rhombohedral Ba2PI in R-3m was studied in PBEsol, where its E_f equals -1.54 eV per atom.
hexagonal Be in P63/mmc was studied in r2SCAN+D4, where its volume equals 7.9 A^3/atom. Experimentally, it has a volume of 8.11 Å³/atom (diffraction).